Simulation summary

DFT (PBEsol) predicts that ordered Cd₀.₃₇₅Zn₀.₆₂₅S₀.₇₅Te₀.₂₅ (No. 156) (-1.6% biaxial strain in the (0001) plane) has a volume of 22.9 Å³ per atom. DFT (r2SCAN) predicts that Ag₂CdGeS₃Se (No. 8) has a lattice constant a of 8.085 Å, a lattice constant b of 7.960 Å, a lattice constant c of 7.131 Å, a density of 5.028 g/cm³, a mean distance to the nearest neighbour of 2.368 Å and a β of the conventional cell of 124.0 °. DFT (PBEsol) gives Sr3In3Ge2TaO14 (P321) a shear modulus (Hill average) of 15.91 GPa, a Young's modulus (Hill average) of 45.16 GPa, an elastic constant C11 of 112.5 GPa, an elastic constant C12 of 89.78 GPa and an elastic constant C13 of 63.35 GPa. WC gives MgCdZn₄Se₆ (No. 156) a volume of 24.5 Å³ per atom. DFT (r2SCAN) gives Ni₆ZnPb (No. 187) a volume of 12.3 Å³ per atom. DFT (PBEsol) gives ordered Zr₀.₅Ti₀.₅PdSi (No. 160) (+2.4% biaxial strain in the (11-20) plane, other dimensions held) an onset of strong absorption (10 per μm) of 1.433 eV, a reflectance at 589 nm of 59.61 %, a refractive index at 589 nm of 4.843, an extinction coefficient at 589 nm of 3.717, a refractive index at 193 nm of 1.155 and an extinction coefficient at 193 nm of 2.437. HSE06+D3 predicts that Zr2TiSn2Se10 (P3m1) (-1.6% uniaxial strain along [1-100]) has a computed band gap of 0.75 eV. rev-vdW-DF2 predicts that HgBrI (No. 36) (at 2 GPa) has a computed smallest direct gap of 1.394 eV. When HgBrI (alloy, Cmc21) at ambient pressure is measured, the band gap is 2.7 eV (approximate absorption edge from UV-vis diffuse reflectance).